Calculated properties

r²SCAN gives Hf3Ta2Co2 [C2/m] (at 8 GPa) a theoretical band gap of 0.00 eV.
In the lab, Kr (Fm-3m) shows a band gap of 11.6 eV (exciton series limit in absorption and reflection). HSE06+D3 predicts that Kr [P6_3/mmc, No. 194] has a theoretical band gap of 8.64 eV.
PET-MAD-S 1.6 (machine-learned potential) predicts that Sc4C2SbAs [P-6m2, No. 187] (remark: without LO-TO splitting) has a highest Γ-point phonon frequency of 522 cm⁻¹.
r²SCAN predicts that TaNi3AlGa [Pmm2, No. 25] has an electronic DOS in a window of about ±0.4 eV centered on the Fermi energy of 0.649 states/eV per atom and a relative energy E_rel (reference: Pmmm ordering) of 0.781 meV atom⁻¹.
PET-OMat-S (machine-learned potential) predicts that Ag2ZnSnSe2Te2 [C2, No. 5] has a formation energy per atom of -0.29 eV atom⁻¹.
TASK gives Ti3Co5Al4 [Pmm2, No. 25] (+1.5% biaxial strain in the (010) plane) (remark: doubtful) a magnetic moment per atom of 0.16 μB/atom.
GGA-PBEsol predicts that InGa2AlAs4 [Pm, No. 6] (-0.75% uniaxial strain along [100]) (remark: doubtful: the gap is so narrow that the bands may be inverted) has a hole conductivity effective mass (directional harmonic mean) of 0.065 m₀.
GGA-PBEsol predicts that TiAg3 [P4/nmm] has an electronic DOS in a window of about ±0.2 eV centered on the Fermi energy of 0.345 states/eV per atom.
optPBE-vdW predicts that Cu2In3Si2 [C2/m, No. 12] (remark: doubtful) has an electronic DOS in a window of about ±0.2 eV centered on the Fermi energy of 0.346 states/eV per atom.
DFT-LDA gives Sn3Si2GeN8 [Cm] (at 10 GPa) a volume of 10.2 Å³ per atom.
PET-OMat-S (machine-learned potential) gives MgCuP [P4/nmm, No. 129] a modulus of rigidity (Hill average) of 45.51 GPa, a Young's modulus (Voigt–Reuss–Hill average) of 117.3 GPa, a c11 of 177.4 GPa, a c12 of 26.76 GPa, a c13 of 66.73 GPa and a c33 of 160.0 GPa.
GGA-PBEsol predicts that YPtMn [Pmma, No. 51] (on the lattice of YNiMn) has an average nearest-neighbor distance of 2.349 angstrom and an average of the 3 shortest interatomic distances from the Pt site of 2.423 angstrom.
DFT-LDA gives C11H15CuCl2N2O2 [P1, No. 1] a hole conductivity effective mass (directional harmonic mean) of 3.319 m₀.
PET-MAD-S 1.6 (machine-learned potential) gives In3Ga2As3Sb2 [I-4m2] a c44 of 35.97 GPa, a νH of 0.279, a calculated Vickers hardness (empirical relation) of 4.092 GPa, a longitudinal acoustic velocity (polycrystalline average) of 3.999 km s⁻¹, a polycrystalline transverse sound velocity of 2.213 km s⁻¹ and a Debye temperature ΘD from the average sound velocity of 240.1 K.
HSE gives ZnMn2SnO6 [R3, No. 146] (spins ferromagnetic) (remark: doubtful: it includes the strain energy of another functional's geometry) a formation energy per atom of -1.69 eV atom⁻¹.
GGA-PBEsol predicts that Al8C2S7O [Cm, No. 8] (+1.5% biaxial strain in the (010) plane) has an electron band mass of 0.32 m₀.
r²SCAN predicts that Zr3SiN [Cmcm, No. 63] has an electronic DOS in a window of about ±0.2 eV centered on the Fermi energy of 0.426 states/eV per atom.
r²SCAN gives ZnTi2O4 [Fd-3m, No. 227] (+2% biaxial strain in the (111) plane) a volume of 11.0 Å³ per atom.
optB88-vdW gives Sr2Cu2SiGe3 [Amm2] an electronic DOS in a window of about ±0.2 eV centered on the Fermi energy of 0.349 states/eV per atom.
GGA-PBEsol predicts that a 2D form of B2NP (remark: without LO-TO splitting) has a highest Γ-point phonon frequency of 1181 cm⁻¹.
PET-MAD-S 1.6+D3(BJ) (machine-learned potential) gives C14H14N4O4 [P-1] (at 2 GPa) (remark: without LO-TO splitting) a highest Γ-point phonon frequency of 3240 cm⁻¹.
r²SCAN predicts that ZrAl2 [P6_222, No. 180] has a volume of 19.3 Å³ per atom.
MACE-MPA-0+D3(BJ) (machine-learned potential) predicts that Bi4As2Se3 [P-3m1, No. 164] has a volume of 27.7 Å³ per atom.
GFN1-xTB (tight binding) gives ordered Ga0.5Al0.5P [P3m1, No. 156] a volume of 21.9 Å³ per atom.